Simulation summary

BiSbSe3 [Cm, monoclinic] by PET-MAD-S 1.6+D3(BJ) (machine-learned potential) (remark: without LO-TO splitting) -> maximum zone-center phonon frequency (no LO-TO splitting) 199 cm-1
β-cristobalite SiO2 [Fd-3m, cubic], biaxially strained by +1% in the (111) plane by Tersoff (force field) (remark: without LO-TO splitting) -> maximum zone-center phonon frequency (no LO-TO splitting) 1228 cm-1 [measured: unstrained SiO2 (P42/mnm): highest zone-centre phonon 966.2 cm⁻¹ (Raman)]
ordered Hg0.5Cd0.5Se [P3m1, trigonal], shear strain of +1.5% between the [1-100] and [0001] directions by DFT (PBEsol) (remark: without LO-TO splitting) -> maximum zone-center phonon frequency (no LO-TO splitting) 181 cm-1
ordered In0.5Ga0.5N [P3m1, trigonal], uniaxial strain ∥ [0001]: +1.2% by PET-OMAD-S+D3(BJ) (machine-learned potential) (remark: without LO-TO splitting) -> maximum zone-center phonon frequency (no LO-TO splitting) 649 cm-1
B2 AlRu [Pm-3m, cubic] by DFT (PBEsol) (remark: without LO-TO splitting) -> maximum zone-center phonon frequency (no LO-TO splitting) 321 cm-1
ordered InGa0.5Al0.5S3 [Cm, monoclinic] by SevenNet-0 (machine-learned potential) (remark: without LO-TO splitting) -> maximum zone-center phonon frequency (no LO-TO splitting) 376 cm-1
GeSe, ultrathin sheet, under an in-plane biaxial strain of +1% by PET-OMat-S (machine-learned potential) (remark: doubtful: it relaxed to a cell whose proportions differ from the given one's by over 8%; without LO-TO splitting) -> maximum zone-center phonon frequency (no LO-TO splitting) 234 cm-1
L10 PtFe, biaxially strained by -1% in the (001) plane by MEAM (force field) (remark: without LO-TO splitting) -> maximum zone-center phonon frequency (no LO-TO splitting) 224 cm-1
SnSSe [P63mc] by PBE+D3(BJ) (remark: without LO-TO splitting) -> maximum zone-center phonon frequency (no LO-TO splitting) 316 cm-1
zinc-blende ZnS [F-43m] by r2SCAN+D4 (remark: without LO-TO splitting) -> maximum zone-center phonon frequency (no LO-TO splitting) 276 cm-1 [measured: highest zone-centre phonon 277 cm⁻¹ (Raman scattering at room temperature)]
CoPt2Fe [P4/mmm, tetragonal] by DFT (PBEsol) (remark: without LO-TO splitting) -> maximum zone-center phonon frequency (no LO-TO splitting) 227 cm-1
ordered Ga0.8Al0.2As [Imm2, orthorhombic] by GFN1-xTB (tight binding) (remark: without LO-TO splitting) -> maximum zone-center phonon frequency (no LO-TO splitting) 325 cm-1
LaYSi2O7 [C2, monoclinic] by DFT (PBE) (remark: without LO-TO splitting) -> maximum zone-center phonon frequency (no LO-TO splitting) 945 cm-1
AgKBr2 [P-3m1, trigonal] by PBE+D3(BJ) (remark: without LO-TO splitting) -> maximum zone-center phonon frequency (no LO-TO splitting) 155 cm-1
ordered ZnS0.8Se0.2 [R3m, rhombohedral] by Stillinger-Weber (force field) (remark: without LO-TO splitting) -> maximum zone-center phonon frequency (no LO-TO splitting) 467 cm-1
B2NP [R3m], -2.4% biaxial strain in the (0001) plane, other dimensions held by DFT (LDA) (remark: without LO-TO splitting) -> maximum zone-center phonon frequency (no LO-TO splitting) 1031 cm-1
YNaOS [Pmm2, orthorhombic] by SevenNet-0+D3(BJ) (machine-learned potential) (remark: without LO-TO splitting) -> maximum zone-center phonon frequency (no LO-TO splitting) 445 cm-1
HfSTe, ultrathin sheet by WC (remark: without LO-TO splitting) -> maximum zone-center phonon frequency (no LO-TO splitting) 295 cm-1
L10 FeNi [P4/mmm, tetragonal] by DFT (r2SCAN) (remark: without LO-TO splitting) -> maximum zone-center phonon frequency (no LO-TO splitting) 304 cm-1
Pb2CGe [P-4m2, tetragonal] by DFT (PBE) (remark: without LO-TO splitting) -> maximum zone-center phonon frequency (no LO-TO splitting) 413 cm-1
CuAu-ordered InGaP2 [P-4m2] by DFT (PBE) (remark: without LO-TO splitting) -> maximum zone-center phonon frequency (no LO-TO splitting) 326 cm-1 [measured: InGaP2 (alloy, F-43m): highest zone-centre phonon 372 cm⁻¹ (infrared transmission)]
WMoS2Se2, sheet, +1.6% biaxial strain in its plane by DFT (PBE) (remark: without LO-TO splitting) -> maximum zone-center phonon frequency (no LO-TO splitting) 413 cm-1
InGaAs2 [P3m1], on the lattice of InGaP2 by DFT (PBEsol) (remark: without LO-TO splitting) -> maximum zone-center phonon frequency (no LO-TO splitting) 293 cm-1
CsNaGeF6 [F-43m, cubic] by DFT (PBEsol) (remark: without LO-TO splitting) -> maximum zone-center phonon frequency (no LO-TO splitting) 574 cm-1
TiSi [Cmmm, orthorhombic], uniaxial strain ∥ [010]: -1% by DFT (PBE) (remark: without LO-TO splitting) -> maximum zone-center phonon frequency (no LO-TO splitting) 351 cm-1
Ru3PtPdNi [Pmm2] by PET-OMat-S (machine-learned potential) (remark: without LO-TO splitting) -> maximum zone-center phonon frequency (no LO-TO splitting) 211 cm-1
ordered GeS0.5Te0.5 [Pm, monoclinic], +1.6% (001) biaxial strain, out-of-plane dimension fixed by DFT (PBE) (remark: without LO-TO splitting) -> maximum zone-center phonon frequency (no LO-TO splitting) 260 cm-1
B1 NaF by PBE+D3 (remark: without LO-TO splitting) -> maximum zone-center phonon frequency (no LO-TO splitting) 245 cm-1 [measured: highest zone-centre phonon 250.5 cm⁻¹]
TaMg7 [Fm-3m, cubic] by DFT (PBE) (remark: without LO-TO splitting) -> maximum zone-center phonon frequency (no LO-TO splitting) 304 cm-1
WMoO6 [P4mm], at 3 GPa by DFT (LDA) (remark: without LO-TO splitting) -> maximum zone-center phonon frequency (no LO-TO splitting) 1062 cm-1
AuAgS [Cmcm, orthorhombic] by DFT (LDA) (remark: without LO-TO splitting) -> maximum zone-center phonon frequency (no LO-TO splitting) 288 cm-1
Hf2Si3C3Sn2 [R3m, rhombohedral] by MACE-MPA-0 (machine-learned potential) (remark: without LO-TO splitting) -> maximum zone-center phonon frequency (no LO-TO splitting) 765 cm-1